Computed values

| formula | symmetry | experiment | method | calculated direct gap E_g,dir [eV] |
|---|---|---|---|---|
| InGa2Al3N6 | P3m1 | - | HSE06@PBE | 2.193 |
| tetragonal YOF | P4/nmm | YOF (R-3m): band gap 7.2 eV (powder) | GW (G0W0@PBE) | 7.070 |